First-principles data

Q: What does GGA-PBEsol give for the Fe-Co-Pt compound Fe₃Co₃Pt₂ [#99]?
A: The volume is 12.0 Å³/atom.

Q: What does MS2 give for the Ta-Ni-Pt compound TaNiPt [#12] (at 4.5 GPa)?
A: The theoretical band gap is 0.00 eV.

Task: estimate the GGA-PBEsol result for the Cu-Co-In-Sn compound Cu₂Co₂In₃Sn [#25] (on the lattice of Cu2Au2In3Sn).
Answer: magnetic moment 0.33 μB/atom

Q: What does r²SCAN give for indium magnesium sulfide (In₄MgS₃) [#13]?
A: The density of states within about 0.4 eV of the Fermi level is 0.245 states/eV per atom.

Q: What does SevenNet-l3i5 (machine-learned potential) give for GaSc3N3As [P3m1] (remark: doubtful: it relaxed to a cell whose proportions differ from the given one's by over 8%)?
A: The formation energy is -1.09 eV/atom.

Task: estimate the HSE06+D3(BJ) result for SnS2 [P42/nmc].
Answer: theoretical band gap 2.17 eV
As measured, SnS2 (P-3m1) has a band gap of 2.28 eV (single crystal, p-type, halogen-free vapor transport, 5% excess sulfur).

Q: What does GGA-PBEsol give for strontium bismuth niobium oxide (Sr₂BiNbO₆) [#12]?
A: The density is 6.513 g/cm³, the mean distance to the nearest neighbour is 2.123 Å, the lattice constant a is 10.09 Å, the lattice constant b is 5.893 Å, the lattice constant c is 5.952 Å and the β of the conventional cell is 124.3 °.

Q: What does HSE06+D3(BJ) give for Zr3S3Se2Te [P3m1] (+1.6% biaxial strain in the (0001) plane, other dimensions held)?
A: The density of states within about 0.2 eV of the Fermi level is 0.119 states/eV per atom.

Q: What does DFT-LDA give for cubic antiperovskite Ca3GeO [Pm-3m]?
A: The formation energy is -1.80 eV/atom.

Task: estimate the r²SCAN result for β-SnS.
Answer: volume 24.6 Å³/atom
When SnS (Pnma) is measured, the volume is 24.19 Å³/atom (diffraction).

Task: estimate the MS-PBEl result for Li2AgSb [Amm2] (remark: doubtful: it includes the strain energy of another functional's geometry).
Answer: formation energy -0.19 eV/atom

Q: What does GGA-PBEsol give for the Fe-Al compound Fe₃Al₂ [#43] (-2.4% biaxial strain in the (010) plane)?
A: The volume is 11.7 Å³/atom.

Task: estimate the PET-OMAD-S (machine-learned potential) result for MnP-type RhAs (+1.6% uniaxial strain along [001], other dimensions held).
Answer: energy relative to the unstrained cell 2.753 meV/atom and uniaxial stress, positive in tension 3.541 GPa

Task: estimate the GGA-PBEsol result for the Fe-In compound FeIn [#191] (spins parallel).
Answer: density of states within about 0.2 eV of the Fermi level 0.734 states/eV per atom, spin polarisation near the Fermi level -39.67 % and largest spin moment on one atom 2.054 μB

Q: What does rev-vdW-DF2 give for vanadium tin platinum sulfide (VSn₂PtS₈) [#10] (-3.6% uniaxial strain along [100], other dimensions held)?
A: The density of states within about 0.4 eV of the Fermi level is 0.307 states/eV per atom, the spin polarisation near the Fermi level is 55.78 %, the largest spin moment on one atom is 1.075 μB, the energy relative to the unstrained cell is 11.88 meV/atom and the uniaxial stress, positive in tension is -5.157 GPa.

Task: estimate the HSE result for ZrBa₂GeO₆ [#139].
Answer: theoretical band gap 5.70 eV